Calculated properties

| formula | symmetry | case | expt. | theory | remark | result |
|---|---|---|---|---|---|---|
| Fr4ZnP2 | R-3m | neutral Zn vacancy, 28-atom cell | - | HSE06 | doubtful | theoretical maximum gap around the Fermi energy 0.786 eV; theoretical energy separation between the highest filled and lowest empty states 0.786 eV |
| MgCdZn2O4 | P2/m | Ag substituting for Cd, 1 in 4 | - | r2SCAN | doubtful | theoretical maximum gap around the Fermi energy 0.708 eV |
| monoclinic Al2TaNbO8 | C2, #5 | neutral tantalum-on-aluminum antisite defect (Ta_{Al}) (site 1 of 2), 24-atom simulation cell | - | PBEsol | doubtful | theoretical maximum gap around the Fermi energy 2.657 eV |
| HgO | P3221 | Cu substituting for Hg, 1 in 12 | undoped HgO (Pnma): band gap 2.2 eV (at an unstated temperature) | rVV10 | - | theoretical maximum gap around the Fermi energy 0.458 eV; theoretical energy separation between the highest filled and lowest empty states 0.458 eV |
| orthorhombic Al3PAsSb | C222, #21 | arsenic-site nitrogen (N_{As}), 12.5% N substitution | - | HSE06 | - | theoretical maximum gap around the Fermi energy 1.478 eV; theoretical energy separation between the highest filled and lowest empty states 1.478 eV |
| monoclinic Hg2InAlCl4 | Cm, #8 | indium-site thallium (Tl_{In}), on 1 of 4 sublattice sites | - | HSE06 | - | theoretical maximum gap around the Fermi energy 1.642 eV; theoretical energy separation between the highest filled and lowest empty states 1.642 eV |
| rhombohedral CsRb2YI6 | R3, #146 | iodine-site tellurium (Te_{I}) (site 1 of 2), on 1 of 18 sublattice sites | - | RS-DDH | doubtful | theoretical maximum gap around the Fermi energy 2.919 eV |
| Ca2Al2O5 | Ima2 | Se substituting for O (site 3 of 3), 1 in 20 | - | OFR2 | - | theoretical maximum gap around the Fermi energy 3.738 eV; theoretical energy separation between the highest filled and lowest empty states 3.738 eV |
| triclinic HgZn5S4Se2 | P1, #1 | - | - | rMGGAC | - | theoretical maximum gap around the Fermi energy 2.039 eV; theoretical energy separation between the highest filled and lowest empty states 2.039 eV |
| γ-yttrium pyrosilicate | - | oxygen-site sulfur (S_{O}) (site 3 of 4), 2.38% S substitution | - | HSE06 | - | theoretical maximum gap around the Fermi energy 6.037 eV; theoretical energy separation between the highest filled and lowest empty states 6.037 eV |
| wakefieldite (yttrium orthovanadate) | - | yttrium-site gold (Au_{Y}), on 1 of 6 sublattice sites | undoped YVO4 (I41/amd): optical gap 4.0 eV (absorption edge, approximate) | HSE06 | - | theoretical maximum gap around the Fermi energy 2.238 eV; theoretical energy separation between the highest filled and lowest empty states 1.771 eV |
| tetragonal vanadyl molybdate (VMoO5) | P4/n, #85 | vanadium-site antimony (Sb_{V}), on 1 of 4 sublattice sites | undoped VMoO5 (P4/n): band gap 1.6 eV (photoacoustic spectroscopy) | revPBE0 | doubtful | theoretical maximum gap around the Fermi energy 1.846 eV |
| wollastonite-type calcium metagermanate | - | germanium-site bismuth (Bi_{Ge}) (site 2 of 3), on 1 of 6 sublattice sites | - | HSE06 | - | theoretical maximum gap around the Fermi energy 2.565 eV; theoretical energy separation between the highest filled and lowest empty states 1.836 eV; total spin magnetic moment of the cell 1 μ_B; largest local magnetic moment (spin contribution) 0.475 μ_B |
| trigonal InSiTe3 | P-31m, #162 | - | - | HSE06+D3(BJ) | - | theoretical maximum gap around the Fermi energy 0.780 eV; theoretical energy separation between the highest filled and lowest empty states 0.780 eV |
| cubic Rb2CaZnF6 | Fm-3m, #225 | - | - | HSE06 | - | theoretical maximum gap around the Fermi energy 8.003 eV; theoretical energy separation between the highest filled and lowest empty states 8.003 eV |
| orthorhombic YSc2N3 | Pmmn, #59 | - | - | HSE06 | - | theoretical maximum gap around the Fermi energy 0.963 eV; theoretical energy separation between the highest filled and lowest empty states 0.963 eV |